First-principles data

When Ni3Cd3Te4 (Pm) is calculated with r2SCAN+rVV10, the density of states within about 0.2 eV of the Fermi energy is 0.453 states/eV per atom. We ran DFT-PBE on lead-tin yellow type I (Pb2SnO4) (P42/mbc, No. 135) (under biaxial strain of +1.2% in the (100) plane) and found that its strain energy per atom is 0.846 meV/atom and its mean biaxial stress (tension positive) is 0.701 GPa. We ran DFT (r2SCAN) on CuPt-ordered In2PAs (+1% strain along [0001], no Poisson relaxation) and found that its calculated bandgap energy is 0.39 eV. When ScBa2TaO6 (Pmm2, No. 25) is calculated with DFT (r2SCAN), the cell volume per atom is 14.1 Å3/atom. When TlInP2 (R3m) (+2% biaxial strain in the (11-20) plane) is calculated with MACE-MPA-0+D3(BJ) (machine-learned potential), the lowest q = 0 optical phonon frequency ν_opt (minus sign if imaginary) is 44.45 cm-1. We ran MACE-MPA-0 (machine-learned potential) on β-NiZn (Pm-3m, No. 221) (uniaxial strain ∥ [001]: -1.2%) and found that its lowest q = 0 optical phonon frequency ν_opt (minus sign if imaginary) is 211.8 cm-1. When CLYC (CLYC) (uniaxial strain ∥ [110]: +2%) is calculated with hybrid DFT (HSE06), the calculated direct band gap is 6.356 eV. In experiments on unstrained Cs2LiYCl6 (Fm-3m), the band gap is 7.5 eV (estimate from optical spectroscopy). When carobbiite (potassium fluoride) is calculated with GW (G0W0 from PBE), the calculated bandgap energy is 9.83 eV. Measurements on KF (Fm-3m) find a band gap of 10.9 eV. We ran DFT-PBE on NiFe (P4mm, No. 99) (under biaxial strain of -1.5% in the (001) plane) and found that its length of lattice vector a is 2.467 Å, its unit-cell parameter c is 14.63 Å, its crystal density is 8.540 g cm⁻³, its average nearest-neighbor distance ⟨d_NN⟩ is 2.467 Å, its min. Fe–1NN distance is 2.467 Å and its longest center-to-vertex distance in the Fe coordination polyhedron is 2.607 Å. Measurements on unstrained NiFe (tetrataenite, P4/mmm) find a density of 8.28 g/cm³. We ran DFT-PBE on SnGe2SiO8 (Pmmm, No. 47) (uniaxial strain ∥ [010]: +1%) and found that its CBM effective mass is 0.23 m₀. We ran GW (G0W0 from PBEsol) on SnGeO4 (Pmn21, No. 31) (under biaxial strain of -2.4% in the (001) plane) and found that its calculated bandgap energy is 2.56 eV. We ran DFT-PBEsol on HgCd7S6Te2 (P3m1) (+2% biaxial strain in the (0001) plane, other dimensions held) and found that its average nearest-neighbor distance ⟨d_NN⟩ is 2.586 Å, its min. Cd–1NN distance is 2.532 Å and its longest center-to-vertex distance in the Cd coordination polyhedron is 2.854 Å. We ran DFT-PBE on W2MoSi6 (C222) and found that its cell volume per atom is 13.6 Å3/atom. When wurtzite indium phosphide (P63mc, No. 186) is calculated with SCAN, the cell volume per atom is 25.5 Å3/atom. Experiment gives InP (F-43m) a volume of 25.03 Å³/atom (diffraction). We ran SevenNet-l3i5 (machine-learned potential) on ZrHfO4 (P-4m2, No. 115) and found that its cell volume per atom is 11.5 Å3/atom. We ran HSE06@PBE on GaAlAsSb (R3m) (+1.5% uniaxial strain along [0001]) and found that its calculated direct band gap is 0.972 eV. When PbSnSSe (Pm, No. 6) (under biaxial strain of -1% in the (001) plane) is calculated with rev-vdW-DF2, the hole effective mass (harmonic mean over directions) is 0.358 m₀, the strain energy per atom is 1.544 meV/atom and the mean biaxial stress (tension positive) is -0.895 GPa. We ran MACE-MPA-0 (machine-learned potential) on Hf2Pd (I4/mmm) and found that its cell volume per atom is 19.5 Å3/atom. Measurements on it find a volume of 19.48 Å³/atom (diffraction). When InGa2Sb2As (Imm2, No. 44) (in the InAl2Sb2As lattice) is calculated with DFT-PBEsol, the lowest q = 0 optical phonon frequency ν_opt (minus sign if imaginary) is 52.65 cm-1. We ran WC on Sn2GeSiO8 (Cmmm, No. 65) and found that its calculated direct band gap is 1.399 eV. When ScAl2B3N6 (Amm2, No. 38) is calculated with PBE+D3(BJ) (remark: doubtful), the CBM effective mass is 0.64 m₀. When CoNiAu2Sn4 (C2/m, No. 12) (under biaxial strain of -3% in the (001) plane) is calculated with DFT (r2SCAN), the cell volume per atom is 19.0 Å3/atom. When cubic niobium carbide is calculated with DFT (r2SCAN), the density of states within about 0.2 eV of the Fermi energy is 0.352 states/eV per atom and the average electron speed at the Fermi level is 8.482 10⁵ m/s. When Ta2Nb3N5 (R-3m) (at 10 GPa) is calculated with DFT (r2SCAN), the density of states within about 0.2 eV of the Fermi energy is 0.422 states/eV per atom.